Calculated properties

DFT (r2SCAN) gives TlV₃O₈ (P2₁/m, #11) an average volume per atom of 13.7 Å³/atom. Experiment gives it a volume of 13.55 Å³/atom (diffraction).
DFT (r2SCAN) predicts that Y5Au2 (C2/c) has an occupation n_4d per Y atom of 2.1, a DOS-weighted average of E − EF over occupied Y 4d states of -1.37 eV, an occupation n_5d per Au atom of 9.5 and a DOS-weighted average of E − EF over occupied Au 5d states of -5.19 eV.
DFT (r2SCAN) predicts that Mg5CuAu6 (Immm) has a minimum copper–gold bond distance d_min of 2.71 Å and a minimum magnesium–gold bond distance d_min of 2.77 Å.
r²SCAN+rVV10 shifted to the HSE06 gap predicts that Ba₂PoI₂ (P3̄m1, #164) has a static refractive index n(0) of 2.11, an optical permittivity ε_opt of 4.44, a refractive index at 589 nm of 2.23, a Δn(λ → ∞) of 0.041, a double refraction for 589 nm light of 0.057 and an Abbe number of 12.